Calculated properties

formula & space group & theory & remark & calculated energy band gap [eV] & measured \\
\hline
TiCr$_{3}$Ni$_{12}$ & P4/mmm & r2SCAN meta-GGA & - & 0.00 & - \\
W$_{3}$Cr$_{4}$ & I4/mmm & r2SCAN meta-GGA & - & 0.00 & - \\
KMoH2Br8 & P-1 & HSE06 hybrid DFT & - & 1.12 & - \\
Y$_{3}$Cu$_{8}$In & R3m & r2SCAN meta-GGA & - & 0.00 & - \\
Li$_{6}$CaCl$_{8}$ & Fm-3m & HSE06 hybrid DFT & - & 7.39 & - \\
La$_{2}$CuAu & Pmn2$_{1}$ & r2SCAN meta-GGA & - & 0.00 & - \\
CuZnGaF$_{6}$ & P-31c & HSE06 hybrid DFT & - & 2.02 & - \\
ordered Hf$_{0.2}$Zr$_{0.8}$Co & P4/mmm & r2SCAN meta-GGA & - & 0.00 & - \\
KCaScBr$_{6}$ & P-31c & r2SCAN+rVV10 & - & 3.81 & - \\
Rb$_{2}$VO(P$_{2}$O$_{7}$) & P2$_{1}$2$_{1}$2$_{1}$ & HSE06 hybrid DFT & - & 4.37 & - \\
KSrBP$_{2}$O$_{8}$ & Cc & HSE06 hybrid DFT & - & 7.25 & - \\
anhydrite (CaSO$_{4}$) & Cmcm & GW (G₀W₀@r2SCAN) & - & 9.71 & - \\
C$_{12}$H$_{13}$N$_{3}$O & P-1 & HSE06 hybrid DFT & - & 3.93 & - \\
ordered Mg$_{0.25}$Zn$_{0.75}$O & Pmn2$_{1}$ & GW (G₀W₀@r2SCAN) & - & 3.83 & Mg0.25Zn0.75O (alloy, P63mc): band gap = 3.83 eV (film, optical absorption) \\
LaCrIrO6 & P-31c & r2SCAN+U & - & 0.47 & - \\
C$_{17}$H$_{8}$Fe$_{2}$O$_{5}$ & P-1 & HSE06 hybrid DFT & - & 2.94 & - \\
P2O3 & P21 & HSE06 hybrid DFT & - & 4.16 & - \\
double perovskite Nd$_{2}$MgTiO$_{6}$ & - & HSE06 hybrid DFT & 4f levels left out & 5.04 & - \\
B1 Cs1 O11 P2 Zn4 & P2_1/m & HSE06 hybrid DFT & - & 5.48 & - \\
Sr$_{2}$Rh$_{4}$GeBi$_{3}$ & P-4m2 & r2SCAN meta-GGA & - & 0.00 & - \\
Cs2LiPa2Se6 & C2/m & HSE06 hybrid DFT & - & 1.02 & - \\
Hf$_{3}$Fe$_{8}$Si & R3m & HSE06 hybrid DFT & - & 0.00 & - \\
CdC7H2O6·3H2O & P1 & r2SCAN meta-GGA & - & 3.22 & - \\
Na$_{4}$BeH$_{6}$ & Cc & HSE06 hybrid DFT & - & 5.39 & - \\